Q: What does r2SCAN+rVV10 give for PbSnF₄ (lead tin fluoride) in C222₁ (initial structure: C2221 (form 1))?
A: The volume per atom is 16.9 Å³ per atom.

Task: estimate the r²SCAN result for 3C-barium ruthenate.
Answer: volume per atom 13.0 Å³ per atom
Measurements on BaRuO3 (R-3m) find a volume of 13.78 Å³/atom (diffraction).

Q: What does r²SCAN give for Ni₂PdRuGe₄ in Pm (-0.75% (001) biaxial strain)?
A: The volume per atom is 14.3 Å³ per atom.

Task: estimate the CHGNet 0.3.0 (machine-learned potential) result for WP₂ (tungsten diphosphide) in Cmc2₁.
Answer: volume per atom 15.1 Å³ per atom
In experiments on WP2 (Cmc21), the volume is 14.64 Å³/atom (diffraction).